According to PBEsol, intermetallic MnIrCoNi5 [Pmmm, orthorhombic] has a spin polarisation of the electronic states near the Fermi level of -21.77 % and a largest single-site spin moment (m_max) of 3.203 Bohr magnetons.

At the SevenNet-0 (machine-learned potential) level, a nanosheet of manganese bismuth telluride MnBi2Te4 (both in-plane lattice constants changed by +1%) shows a strain energy Es of 1.050 meV per atom and an average in-plane stress σ2D (+ tensile, − compressive) of 0.711 N/m.

At the PBEsol level, LuVMo2 [P2/m] shows a mass per unit volume of 10.49 g/cm3, an avg. NN distance rNN of 2.649 Å, a lattice parameter a of 2.846 Å, a b-axis lattice constant of 4.250 Å, a c-axis lattice parameter of 5.544 Å and an angle β between the conventional lattice vectors a and c of 99.47 deg.

At the PBEsol level, CsAuBr2Cl [Cm, monoclinic] (pressure: 0.5 GPa) shows a calculated Eg of 0.18 eV.

At the PBEsol+D3(BJ) level, the cadmium indium gallium sulfide CdInGaS4 [P222, orthorhombic] (remark: without LO-TO splitting) shows a top zone-centre optical mode of 343 1/cm.

According to MACE-MPA-0 (machine-learned potential), the indium gallium aluminum phosphide InGaAlP3 [P3m1, trigonal] has a B0 of 80 GPa.

According to rev-vdW-DF2, Na2ClI [Amm2, orthorhombic] (at the lattice parameters of In2ClI) has an avg. NN distance rNN of 2.871 Å and an average distance from the Na site to the atoms in its nearest-neighbour shell of 3.493 Å.

At the PBEsol level, lead metatantalate [Pnma, orthorhombic] ([001] axis strained by +1.6%, remaining dimensions unchanged) (remark: doubtful) shows a hole eff. mass (directional harmonic avg.) of 0.937 mₑ.

At the PET-MAD-S 1.6+D3(BJ) (machine-learned potential) level, a nanosheet of WMoS2Se2 (uniaxially strained by +1.6% along a shortest lattice vector) (remark: without LO-TO splitting) shows a top zone-centre optical mode of 396 1/cm.

According to PBEsol, BaNi2N2O8 [R-3, rhombohedral] has an atomic volume of 10.5 A^3/atom.

At the PBEsol level, the zirconium titanium oxide ZrTi3O8 [C222, orthorhombic] (under biaxial strain of +2.4% in the (100) plane) shows a strain energy Es of 8.285 meV per atom and an avg. in-plane stress (+ = tension) of 4.751 GPa.

According to SevenNet-0 (machine-learned potential), cubic perovskite lead zirconate (Pm-3m starting model) has an atomic volume of 14.9 A^3/atom. As measured, PbZrO3 (Pbam) has a volume of 14.25 Å³/atom (300 K, diffraction).

According to PBE, CsCl-type lithium auride has a Poisson's ratio (Voigt–Reuss–Hill average) of 0.405.

At the PBE level, chromium phosphide [P-6m2, hexagonal] shows an enthalpy of formation of -0.52 eV atom⁻¹. In the lab, CrP (Pnma) shows a formation enthalpy of -106.7 kJ/mol (298 K).

According to PBE, o-hafnium oxide [Pca21, orthorhombic] (under biaxial strain of +1% in the (001) plane) has a hole eff. mass (directional harmonic avg.) of 1.905 mₑ and an avg. in-plane stress (+ = tension) of 4.058 GPa.

At the PBE+D3(BJ) level, α-mercuric iodide [P42/nmc, tetragonal] (under biaxial strain of -1.2% in the (001) plane) shows a (001) out-of-plane strain of 1.681 %.

At the r2SCAN level, intermetallic LiCaGa [P-6m2, hexagonal] (at the lattice parameters of LiCaSn) shows an avg. NN distance rNN of 2.961 Å and an average distance from the Ga site to its 3 nearest neighbors of 2.815 Å.

According to PET-OMAD-S (machine-learned potential), Ta4WTi2C7 [Cm] (-0.8% biaxial strain in the (001) plane) has an atomic volume of 10.5 A^3/atom.

According to LDA, cubic strontium titanate [Pm-3m, cubic] (+1.6% biaxial strain in (001), no Poisson relaxation) has a strain energy Es of 8.073 meV per atom and an avg. in-plane stress (+ = tension) of 7.161 GPa.

At the PBE+SOC level, the tin germanide SnGe3 [Cm, monoclinic] shows a DOS within ~0.4 eV of EF of 0.086 states/eV per atom.

At the MACE-MPA-0+D3(BJ) (machine-learned potential) level, In4Te2SeS [Pm] shows a Hill shear modulus of 11.69 GPa, a polycrystalline Young's modulus (Hill) of 29.93 GPa and a Poisson's ratio (Voigt–Reuss–Hill average) of 0.281.

According to PBE+D3(BJ), Re2SSeTe2 [P3m1, trigonal] has an enthalpy of formation of -0.01 eV atom⁻¹.

At the r2SCAN level, TlCuSnN2 [P-4m2] shows an atomic volume of 18.1 A^3/atom.

At the LDA level, PbSiC2 [P3m1, trigonal] (under biaxial strain of -3% in the (0001) plane) shows a calculated lowest direct bandgap of 1.784 eV.

At the HSE03 level, GeHf3O8 [C2, monoclinic] shows a calculated Eg of 5.78 eV.

According to PBE, fcc palladium (uniaxial strain ε = +1% along [111]) has a DOS within ~0.2 eV of EF of 2.250 states/eV per atom, a ⟨vF⟩ of 2.738 10⁵ m/s, a strain energy Es of 0.736 meV per atom and a uniaxial stress (+ tensile, − compressive) of 1.613 GPa.

At the optB88-vdW level, the yttrium scandium phosphide YSc3P4 [R-3m, rhombohedral] shows a DOS within ~0.2 eV of EF of 0.120 states/eV per atom.

At the PBE level, intermetallic Au5Ag2 [R-3m, rhombohedral] (under biaxial strain of +0.75% in the (0001) plane) shows a (0001) out-of-plane strain of -0.788 %.

At the PBEsol level, Te3MoO12 [Im-3m, cubic] shows a mass per unit volume of 5.153 g/cm3.

At the GW (G₀W₀@PBE) level, C3Si [P63mc, hexagonal] shows a calculated lowest direct bandgap of 4.508 eV.

According to vdW-DF, the tungsten tantalum sulfide WTaS4 [R3m, rhombohedral] (remark: doubtful: it includes the strain energy of another functional's geometry) has an enthalpy of formation of -1.00 eV atom⁻¹.

According to r2SCAN, cryolite-type sodium hexafluoroyttrate [P21/c, monoclinic] has a calculated Eg of 7.59 eV.